crystal	symmetry	case	theory	volume [Å³ per atom]	expt.
CaZrN2	R-3m, #166	-	DFT (LDA)	13	-
AgAlSe2 (silver aluminium selenide)	P3m1, #156	biaxially strained by -1.5% in the (0001) plane	PET-OMat-S (machine-learned potential)	22	unstrained AgAlSe2 (I-42d): volume = 23.83 Å³/atom (diffraction)